## Cs3AgS2 (space group R-3c)
HSE06 results
calculated band gap: 3.11 eV

## orthorhombic lithium aluminum nitride (space group Ibam)
r²SCAN results
bulk modulus: 95 GPa

## Li2O2 (space group P21/c)
r²SCAN results
volume: 9.9 Å³/atom
experiment: Li2O2 (P63/mmc): volume 8.37 Å³/atom (diffraction)

## LaAuO2 (space group Pmmn)
r²SCAN+rVV10 results
net moment: 0.00 μB/atom

## monoclinic Ga2Se2S (space group Cc)
r²SCAN results
density: 4.51 g/cm³
energy above competing phases: 2 meV/atom
cohesive energy: 3.48 eV/atom

## KNa(NO3)2 (space group R-3)
r²SCAN+rVV10 results
energy of formation: -1.07 eV/atom

## Li2AuCl (space group R-3m)
HSE06 results
calculated least direct gap: 0.78 eV

## trigonal Ge2As2Te5 (space group P-3m1)
HSE06 results
calculated band gap: 0.49 eV

## hexagonal scandium titanium iron germanide (ScTiFe3Ge) (space group P6_3mc)
r²SCAN results
largest atomic moment: 2.34 μB
magnetisation: 0.61 T
size of the spin polarisation at Fermi level: 53 %

## BaSrPt2As2 (space group P63/mmc)
r²SCAN results
density: 8.52 g/cm³
energy above competing phases: 12 meV/atom
cohesive energy: 4.63 eV/atom
states at Fermi level: 0.50 per eV per atom

## rhombohedral thallium antimony telluride (space group R-3m), gap: HSE06, wavelength: 589, thickness: 500
r²SCAN+rVV10 with independent particles and HSE06's gap, at 589 nm results
refractive index at 589 nm: 5.91
birefringence at 589 nm: 0.098

## LiBa4AsSe3 (space group P63/mmc)
r²SCAN results
volume: 33.6 Å³/atom